formula	space group	system	measured	functional	calculated electronic band gap [eV]
wurtzite ZnS	-	r²SCAN-relaxed geometry	band gap = 3.91 eV (2H, 2 K, gap at Gamma)	an optimally tuned hybrid with spin-orbit coupling	4.06
tetragonal Sr2CuO2Cl2	I4/mmm	-	optical gap = 2.0 eV (roughly, at the peak of the charge-transfer exciton, at an unstated temperature, from the optical absorption spectrum)	r2SCANh	2.02